cubic Rb2NaLuF6 [Fm-3m, cubic] by r2SCAN+rVV10 => total magnetic moment per atom 0.00 μB per atom
tetragonal NaVH4 [P4/nmm, tetragonal] by DFT-r2SCAN => E_f -0.15 eV atom⁻¹
monoclinic Cu2SiS3 [Cc, monoclinic] by the RPA on the volume (on PBEsol's orbitals) => V_0 (RPA) 17.55 Å^3/atom
SrCaNCl [R-3m] by DFT-HSE06 => calculated E_g 3.01 eV
tetragonal GeSi7 [I-42m, tetragonal] by DFT-PBE => shear modulus 61 GPa, Young's modulus 147 GPa
orthorhombic ScZrSi2 [Pmmn, orthorhombic] by DFT-r2SCAN => average volume per atom 17.8 Å^3/atom
orthorhombic NaBeBN2 [Pbcm, orthorhombic] by DFT-r2SCAN => total magnetic moment per atom 0.00 μB per atom
BaMnSbAs [Imm2] by DFT-r2SCAN => total magnetic moment per atom 0.00 μB per atom
CuFeCl4 [P-42c] by DFT-PBE => E_f -0.76 eV atom⁻¹
cubic Ac2MgSiO6 [Fm-3m, cubic] by r2SCAN, of the electrons alone, at long wavelengths => refractive index 2.028, birefringence δ 0.000
CaSnF6 [R-3] by DFT-r2SCAN => shear modulus 12.8 GPa, Young's modulus 23 GPa
spinel MgV2O4 [Fd-3m, cubic] by DFT-r2SCAN => average volume per atom 10.5 Å^3/atom [measured: volume 10.66 Å³/atom (diffraction)]
A15 Mo3Al [Pm-3n, cubic] by DFT-r2SCAN => total magnetic moment per atom 0.00 μB per atom
monoclinic Li2CrMn3As3 [C2/m, monoclinic] by DFT-r2SCAN => average volume per atom 18.0 Å^3/atom
orthorhombic TiMn3P2 [Pmn21, orthorhombic] by DFT-r2SCAN => average volume per atom 12.7 Å^3/atom
cubic Mn2NiGa by DFT-r2SCAN => incompressibility 121 GPa
tetragonal RbFeZnP2 [I-4m2, tetragonal] by r2SCAN linear response => width of the magnon spectrum calculated by linear response 208 meV, Weiss temperature from linear-response exchange parameters -1179 K, magnon velocity from linear response 87.2 km/s
orthorhombic Ta2WOs3Si3 [Ima2, orthorhombic] by DFT-PBE => E_f -0.38 eV atom⁻¹
tetragonal RbCrF3 perovskite [I4/mcm] by DFT-r2SCAN => E_f -2.89 eV atom⁻¹
orthorhombic SrZnB2O5 [Ima2, orthorhombic] by DFT-PBE => volumetric mass density 3.85 g/cc, decomposition energy (negative if stable) 74 meV per atom, cohesive energy per atom 5.78 eV atom⁻¹
triclinic Li9Fe5O14 [P1, triclinic] by r2SCAN+U (remark: the magnetic order is undecided) => maximum on-site magnetic moment 3.90 μ_B, magnetization 0.15 T, energy advantage of parallel spin alignment over the best alternative arrangement -27 meV per magnetic atom
rhombohedral Cu3TeS3I [R3m, rhombohedral] by r2SCAN+rVV10 => total magnetic moment per atom 0.00 μB per atom
triclinic Li2Mn2GaTe5 [P1, triclinic] by DFT-r2SCAN => volumetric mass density 4.53 g/cc, decomposition energy (negative if stable) 64 meV per atom, cohesive energy per atom 3.03 eV atom⁻¹, N(E_F) 0.33 per eV per atom
Se4IBr [P1] by rev-vdW-DF2 => volumetric mass density 4.97 g/cc, decomposition energy (negative if stable) 32 meV per atom